Li6CdPb (R-3m, no. 166); r²SCAN+rVV10; calculated band gap Eg: 0.00 eV
Sc2PtGe (P21/m, no. 11), (1 0 0) surface; r2SCAN meta-GGA; r2SCAN molecular adsorption energy of CH4: -0.19 eV
Lu4SnN3 (P63/mmc, no. 194), (0001) surface; r2SCAN meta-GGA; specific surface energy: 1.87 J/m^2
RbZnAuS2 (Cmme, no. 67); r²SCAN+rVV10; formation enthalpy: -0.89 eV/atom
Rb2SrZn2O4 (C2/m, no. 12); HSE06 hybrid DFT; calculated minimum direct energy gap: 3.52 eV; calculated energy gap including spin-orbit interaction: 3.44 eV
B20 TcSi, (1 1 1) surface; r2SCAN meta-GGA; specific surface energy: 2.47 J/m^2
Cs5GeAs3 (Pnma, no. 62); r2SCAN meta-GGA; V/N: 40.0 Å³/atom [lab value: volume = 39.18 Å³/atom (diffraction)]
Hf2Be2Ga (P4/mbm, no. 127), (1 1 1) surface; r2SCAN meta-GGA; specific surface energy: 2.39 J/m^2
Sr6ZrO8 (Fm-3m, no. 225); HSE06 hybrid DFT; calculated minimum direct energy gap: 5.32 eV; theoretical density: 4.76 g/cm³; ΔE vs. competing phases: 7 meV/atom
NaSn3As3 (Pmc21); r²SCAN+rVV10; shear elastic modulus: 15 GPa; modulus of elasticity: 38 GPa
BaLa2ZnO5 (I4/mcm, no. 140); r²SCAN0; V/N: 15.2 Å³/atom [lab value: volume = 15.38 Å³/atom (diffraction)]
InSbSe3 (Pnma, no. 62); r²SCAN+rVV10; formation enthalpy: -0.49 eV/atom
Ca7NbSi2N9 (P-1, no. 2); r2SCAN meta-GGA; formation enthalpy: -1.33 eV/atom
Ti2Al (I4/mcm, no. 140), (1 1 2) surface; r2SCAN meta-GGA; specific surface energy: 1.78 J/m^2
BaLa2O4 (Fd-3m, no. 227); r²SCAN+rVV10; theoretical density: 5.57 g/cm³; ΔE vs. competing phases: 46 meV/atom; energy of cohesion: 6.60 eV/atom
BaCuScS3 (Cmcm, no. 63); HSE06 hybrid DFT; calculated minimum direct energy gap: 2.00 eV; calculated energy gap including spin-orbit interaction: 1.76 eV [lab value: optical gap = 2.06 eV (at an unstated temperature, by diffuse reflectance, on a powder), band gap = 2.06 eV (powder, diffuse reflection spectroscopy)]